Calculated properties

Within DFT-PBEsol, Sc2InO (space group R-3m) (4.5 GPa) is found to have an electronic density of states near the Fermi level (within about 0.2 eV) of 0.284 states/eV per atom and an average electron speed at the Fermi level of 5.111 10⁵ m/s.
ZrAu8 (space group I4/mmm) was studied in DFT (r2SCAN), where its mass density equals 17.04 g/cm^3, its mean nearest-neighbour distance equals 2.905 Å, its lattice parameter a equals 8.957 Å, its lattice parameter c equals 4.049 Å and its average nearest-neighbor distance at the 12-coordinate Zr site equals 2.920 Å.
Within DD-r2SCANH, LaCuOS (lanthanum copper oxysulfide) (space group P4/nmm) is found to have a theoretical min. direct gap of 3.110 eV. Experiment gives LaCuOS (P4/nmm) a band gap of 3.1 eV (298 K).
Within DFT-PBEsol, Sc2SbS (space group R-3m) is found to have a volume of 20 Å³/atom.
Nb2Mo5Co (space group Pmmm) was studied in DFT-PBEsol, where its bulk modulus B_0 equals 246 GPa.
ZrTaAg8 (space group C2/m) was studied in DFT-PBEsol, where its lowest optical phonon frequency at Γ (imaginary shown as negative) equals 51.25 cm-1.
CuMnO2 (space group P-1) ([100] axis strained uniaxially by +0.5%) was studied in DFT (r2SCAN), where its lattice parameter a equals 2.892 Å, its unit cell dimension b equals 3.129 Å, its lattice parameter c equals 5.880 Å, its mass density equals 5.433 g/cm^3, its mean nearest-neighbour distance equals 1.855 Å and its shortest Cu–neighbor distance in the first coordination shell equals 1.831 Å. As measured, CuMnO2 (triclinic distorted delafossite, C-1 setting, P-1) has a = 5.575, b = 2.88, c = 5.893 Å (2 K, neutron powder diffraction, on the paper's own axes). As measured, unstrained CuMnO2 (crednerite, C2/m) has a density of 5.49 g/cm³ (calculated from cell).
Within SG4, Hf2TiGeO8 (space group Cmmm) is found to have a volume of 11 Å³/atom.
ZrTiO4 (space group I41md) was studied in DFT-PBEsol, where its conduction-band effective mass equals 1.12 m_e.
Within rev-vdW-DF2, GeSb4S7 (space group P-3m1) (-0.75% biaxial strain parallel to (0001)) is found to have a theoretical bandgap of 0.3 eV.
Within DFT (LDA), CrInTe4 (space group P2/m) ([010] axis strained uniaxially by -4.5%) is found to have a net magnetic moment μ of 0.0 μ_B/atom.
Within DFT (r2SCAN), BaPbZr2O6 (space group Pmm2) is found to have a mass density of 6.990 g/cm^3, a mean nearest-neighbour distance of 2.191 Å, a lattice parameter a of 4.189 Å, a unit cell dimension b of 8.370 Å, a lattice parameter c of 4.221 Å and an average nearest-neighbor distance at the 6-coordinate Zr site of 2.107 Å.
Within DFT (r2SCAN), Mg2SiGeO6 (space group P1) ([001] axis strained uniaxially by +1.5%) is found to have an E(ε) − E(0) of 0.811 meV atom⁻¹ and a uniaxial stress σ (positive in tension) of 1.471 GPa.
Y3Ni2MnAl3 (space group P-62m) was studied in DFT-PBEsol, where its E_form equals -0.4 eV per atom.
Cd2Ga2Sn3 (space group P1) was studied in hybrid DFT (HSE06), where its theoretical bandgap equals 0.0 eV.
Within hybrid DFT (HSE06), Mg4AuCu2Al (space group C2/m) (+0.75% shear strain between [100] and [010]) is found to have an electronic density of states near the Fermi level (within about 0.2 eV) of 0.214 states/eV per atom.
Within DFT (r2SCAN), In8N3As4Bi (space group P3m1) is found to have an E_form of 0.0 eV per atom.
HfMoSi (space group P-62m) was studied in PET-OMat-S (machine-learned potential), where its single-crystal elastic constant C44 equals 111.8 GPa, its Poisson's ratio (Hill) equals 0.287, its polycrystalline longitudinal sound velocity equals 5.461 km/s, its transverse sound velocity v_t of the polycrystalline aggregate equals 2.986 km/s and its θ_D^el equals 389.0 K.
In6GaAlN8 (space group P3m1) was studied in HSE06@PBE, where its theoretical min. direct gap equals 1.275 eV.
PbMoF6 (space group P312) was studied in DFT (LDA), where its maximum local spin moment equals 1.625 Bohr magnetons.
Within DFT (r2SCAN), Nb3Si2 (space group P4/mbm) (-2% biaxial strain parallel to (110)) is found to have a lattice parameter a of 6.707 Å, a lattice parameter c of 3.433 Å, a mass density of 7.206 g/cm^3, a mean nearest-neighbour distance of 2.512 Å, a shortest Si–neighbor distance in the first coordination shell of 2.369 Å and a longest Si bond length in the first coordination shell of 2.670 Å.
Within r2SCAN+D3(BJ), Zr3S3Se2Te (space group P3m1) (+0.8% biaxial strain parallel to (0001)) is found to have an electronic density of states near the Fermi level (within about 0.2 eV) of 0.197 states/eV per atom, an E(ε) − E(0) of 1.050 meV atom⁻¹ and an average in-plane stress (σ_xx + σ_yy)/2 (tensile > 0) of 1.000 GPa.
Ca5Au2 (space group C2/c) was studied in DFT-PBEsol, where its E_form equals -0.5 eV per atom.
Within BEEF-vdW, NbCo3 (space group R-3m) (remark: doubtful: it includes the strain energy of another functional's geometry) is found to have an E_form of -0.1 eV per atom. Measurements on NbCo3 (phase not stated) find a formation enthalpy of -14.1 kcal/mol, or -0.153 eV/atom (298 K).
Within DFT-PBEsol, BaCu2Se2 (space group Pnma) ((001) plane strained biaxially by +2.4%, remaining dimensions unchanged) is found to have a conduction-band effective mass of 0.11 m_e.
Within DFT-PBEsol, SrP (space group Fm-3m) is found to have an E_form of -0.6 eV per atom.
Fe4MnAl2 (space group R-3m) (at 2 GPa) was studied in DFT-PBEsol, where its spin polarization near E_F equals -8.62 % and its maximum local spin moment equals 2.169 Bohr magnetons.
Within DFT-PBEsol, Pd2NiPtGe2 (space group P-4m2) (in the unit cell of Pd2CoNiGe2) is found to have an electronic density of states near the Fermi level (within about 0.2 eV) of 0.173 states/eV per atom.
Cs2N3I (space group P4/mbm) was studied in rSCAN (remark: doubtful), where its directionally averaged hole effective mass (harmonic mean) equals 4.382 m_e.
Within HSE06@PBE, Sr2SbTaO6 (space group R-3) (6 GPa) is found to have a theoretical bandgap of 2.4 eV.
Within r2SCAN+D3(BJ), VClBr3 (space group Pmn2_1) (2 GPa) (remark: doubtful: the run may have ended in a false, metastable or unconverged electronic or spin state) is found to have an electronic density of states near the Fermi level (within about 0.2 eV) of 0.834 states/eV per atom and a maximum local spin moment of 1.133 Bohr magnetons.
C8H4N2 (space group P2_1/c) was studied in r2SCAN+D3(BJ), where its directionally averaged hole effective mass (harmonic mean) equals 1.928 m_e.